K2ZnP2O7 (P42/mnm): theory against experiment

### Volume
| source | value | notes |
|---|---|---|
| r2SCAN+rVV10 | 14.29 Å³/atom | calculated |
| r²SCAN | 14.57 Å³/atom | calculated |
| lab | 14.56 Å³/atom | diffraction |